AuNiPdSn (P3m1) by PBEsol => average volume per atom 18 Å^3/atom
monoclinic Co4Ir(100) surface (No. 12), 7.3 Å film by revPBE => DOS near EF (about ±0.2 eV) 1.343 states/eV per atom, spin polarisation near the Fermi level -49.36 %, largest atomic spin magnetic moment 1.865 Bohr magnetons
trigonal CoTiSi (No. 157), neutral oxygen in an interstitial position (O_i), 27-atom cell, from the pure elements by PBE => defect formation enthalpy ΔHf -0.2 eV
monoclinic NiCoSi2(100) surface (No. 4), 4.5 Å film by PBE => E_surf 1.3 J/m^2
tetragonal Rh2YSi2 (No. 139), gold-on-rhodium substitution (Au_Rh), 1 in 10 by r2SCAN => ΔE_sub 1.9 eV
monoclinic ordered Mg0.5Zn0.5I2 (No. 10), two-dimensional (2D) nanosheet, 2 layers by r²SCAN+D3(BJ) => calculated bandgap 2.5 eV
trigonal ordered WS0.5Se1.5 (No. 156), neutral vacancy on the selenium sublattice (V_Se) (site 1 of 3), 24-atom cell by PBE+D3(BJ) => calculated widest DOS gap near the Fermi level EF 0.571 eV, calculated gap between the highest occupied and lowest unoccupied levels 0.571 eV
MnPTe3, beryllium-on-phosphorus substitution (Be_P) in a sheet, 1 in 6 by PBE => unit-cell parameter a 6.787 Å, vertical height h between the lowest and highest atoms 3.590 Å, average distance from the dopant site to its 4 nearest neighbors 2.314 Å, per-atom area change ΔA/A0 -0.896 %
tetragonal Al5Cu2Ni3 (No. 123) by PET-OMat-S (machine-learned potential) (remark: without LO-TO splitting) => highest phonon wavenumber at q = 0 (without LO–TO splitting) 352 cm-1
Al2NP (R-3m), (11-20) surface, 4.7 Å film by r2SCAN => work function Φ 4.8 eV
c-BP(110) surface, 6.4 Å film by HSE06 => electron affinity χ 4.9 eV
α-GeSe (Pnma) by rev-vdW-DF2 => average volume per atom 24 Å^3/atom; vs lab value: volume 22.91 Å³/atom (diffraction)
SnSi3 (R3m), neutral Sn vacancy, 28-atom cell, Sn-rich by PBEsol => defect formation enthalpy ΔHf 2.3 eV
TiSiC2 (P63mc), (10-10) surface, 11.2 Å film by LDA => electron affinity χ 4.6 eV
rhombohedral InSbTe3 (No. 160), two-dimensional (2D) nanosheet, 2 layers by vdW-DF2 (remark: doubtful: the gap is so narrow that the bands may be crossed or inverted) => calculated direct gap Eg,dir 0.610 eV
FeB-type YPt (Pnma), (100) surface, 10.4 Å film by revPBE => work function Φ 2.4 eV
Ba2ScTaO6 (P4/mmm), neutral O vacancy (next to 2 Sc), 30-atom cell by PBE => average outward relaxation of the first-neighbor shell around the defect 0.097 Å, maximum atomic displacement in the host lattice 0.172 Å
monoclinic CuCoTe4 (No. 14) by PBE (remark: doubtful: it includes the strain energy of another functional's geometry) => formation energy -0.1 eV/atom
monoclinic CuNa3O2 (No. 15), calcium-on-sodium substitution (Ca_Na) (4-fold site), 1 in 12 by PBEsol => unit-cell parameter a 8.009 Å, length of lattice vector b 10.66 Å, unit-cell parameter c 5.323 Å, average distance from the dopant site to its 4 nearest neighbors 2.293 Å, per-atom volume change ΔV/V0 4.140 %
tetragonal Si2CGe (No. 122), arsenic-on-germanium substitution (As_Ge), 1 in 8 by PBE => calculated widest DOS gap near the Fermi level EF 0.244 eV, calculated gap between the highest occupied and lowest unoccupied levels 0.000 eV
rhombohedral ordered Mg0.5Cd0.5SnO3 (No. 146) by HSE06@PBE => calculated widest DOS gap near the Fermi level EF 3.096 eV, calculated gap between the highest occupied and lowest unoccupied levels 3.096 eV
tetragonal AlKTe2 (No. 140) by HSE06@PBE => calculated bandgap 2.4 eV
trigonal Zr2HfN3 (No. 164), tin-on-hafnium substitution (Sn_Hf), 1 in 4 by r2SCAN => DOS near EF (about ±0.4 eV) 0.317 states/eV per atom
Sn2MgGe3O6, two-dimensional (2D) nanosheet by PBEsol => nearest-neighbor distance averaged over all atoms 2.053 Å, vertical height h between the lowest and highest atoms 2.202 Å, unit-cell parameter a 5.245 Å, length of lattice vector b 15.66 Å, mean separation ⟨d⟩ between tin and its 4 closest neighbors 2.225 Å, mean separation ⟨d⟩ between germanium and its 4 closest neighbors 2.075 Å